Calculated properties

As measured, unstrained SrTiO3 (cubic perovskite, Pm-3m) has a smallest direct gap of 3.75 eV (Γ-Γ). Calculations on cubic strontium titanate ((001) plane strained biaxially by +1%) with r2SCANh yield a calculated smallest direct gap of 3.260 eV. Calculations on AlBiO3 (R3m) ((0001) plane strained biaxially by +1.5%) with GGA-PBEsol yield a calculated smallest direct gap of 2.953 eV. In experiments on unstrained V2O5 (Pmmn), the smallest direct gap is 2.3 eV (powder, diffuse reflectance). With PBE+U, we obtain for V2O5 (vanadium pentoxide) (C2/m) (at the lattice parameters of Ta2O5) a calculated smallest direct gap of 1.191 eV. With GGA-PBEsol, we obtain for Pb7S6Se (C2/m) (+2% [001] uniaxial strain, lateral dimensions fixed) (remark: doubtful: the gap is so narrow that the bands may be crossed or inverted) a calculated smallest direct gap of 0.254 eV. With GGA-PBE, we obtain for TlGaSeTe (Fmmm) (-2% uniaxial strain along [100]) a calculated smallest direct gap of 0.396 eV. With PBE0@PBE, we obtain for Mg3SSe2 (P3m1) (-1.5% [11-20] uniaxial strain, lateral dimensions fixed) a calculated smallest direct gap of 4.210 eV. Calculations on ordered In0.25Al0.75P0.5As0.5 (Pmm2) with MS2 yield a calculated smallest direct gap of 1.658 eV. Calculations on GeSiO4 (Imm2) (at 7.5 GPa) with r²SCAN yield a calculated smallest direct gap of 4.965 eV. When unstrained GeO2 (hexagonal, quartz type, P3121) is measured, the band gap is 6.6 eV. With HSE06@PBE, we obtain for α-quartz germanium dioxide (P3_121) ((0001) biaxial strain, ε_∥ = +2.4%, ε_⊥ = 0) a calculated smallest direct gap of 5.283 eV. With r2SCAN+rVV10, we obtain for GeZrO3 (I4/m) a calculated smallest direct gap of 2.111 eV. Calculations on an ultrathin sheet of SSeSn with GGA-PBEsol yield a calculated smallest direct gap of 1.359 eV. Calculations on ordered Cd0.75Zn0.25S0.5Se0.5 (Pm) ([010] axis strained uniaxially by -1.5%) with HSE06@PBE yield a calculated smallest direct gap of 1.388 eV.